DFT results

HSE06 predicts that Mg2AsP7 (P1) (-2% uniaxial strain along [001]) has a volume per atom of 20 Å³/atom.
PBEsol gives monoclinic Au₆Sn₅ (C2/m) a ΔE_f of -0.1 eV/atom.
r2SCAN predicts that Ba5Mg (P-62m) has a volume per atom of 55 Å³/atom.
r²SCAN+SOC predicts that tetragonal Hf₃Ga₂ (P4/mbm) (+3% biaxial strain in the (001) plane) has a density of states within about 0.2 eV of the Fermi energy of 0.877 states/eV per atom and an average in-plane normal stress (+ tensile, − compressive) of 2.171 GPa.
WC predicts that Y3P2Bi (P-3m1) has a density of states within about 0.4 eV of the Fermi energy of 0.253 states/eV per atom.
r2SCAN predicts that orthorhombic Au₂CdGeS₄ (Pmn2₁) (+1.6% biaxial strain in the (100) plane) has an electron band mass of 0.46 m₀.
LDA gives K2NiF4-type C2S (at 8 GPa) a volume per atom of 10 Å³/atom. When Ca2SiO4 (P21/c) at ambient pressure is measured, the volume is 12.37 Å³/atom (diffraction).
r2SCAN predicts that tetragonal Ru₃PtNiAl₅ (P4mm) (+3% shear strain between [001] and [100]) has a density of states within about 0.2 eV of the Fermi energy of 0.378 states/eV per atom, an energy relative to the unstrained structure of 4.229 meV atom⁻¹ and a shearing stress (τ) of 3.441 GPa.
r2SCAN gives HgSnGePAs (Pm) a B_0 of 43 GPa.
HSE12 predicts that triclinic C₄H₂₀Cl₆Ir₂O₆ (P1̄) (+3% uniaxial strain along [100]) has a calculated energy band gap of 4.3 eV.
PBEsol gives TaW5 (C2/m) a lowest zone-center optical phonon frequency (negative if imaginary) of 135.8 cm-1.
SevenNet-0 (machine-learned potential) gives rhombohedral Mo₆Co₇ (R3̄m) a volume per atom of 13 Å³/atom. When it is measured, the volume is 12.90 Å³/atom (diffraction).
r²SCAN+D3(BJ) gives rhombohedral LaF₂I (R3̄m) (+1.5% biaxial strain in the (0001) plane) a strain perpendicular to the (0001) plane of -0.729 %.
r²SCAN+rVV10 predicts that triclinic C₁₀H₁₄FeN₄O₁₂ (P1̄) (at 4 GPa) has a max. atomic spin moment m_s of 3.631 μ_B.
SOGGA gives monoclinic Ru₆Al₂GaB₆ (C2/m) (remark: doubtful: it includes the strain energy of another functional's geometry) a ΔE_f of -0.4 eV/atom.
MACE-MPA-0 (machine-learned potential) gives trigonal CaHfN₂O₈ (P3̄) a single-crystal elastic constant C11 of 88.26 GPa, a single-crystal elastic constant C12 of 57.26 GPa, a single-crystal elastic constant C13 of 47.26 GPa, a single-crystal elastic constant C33 of 102.0 GPa and a single-crystal elastic constant C44 of 2.51 GPa.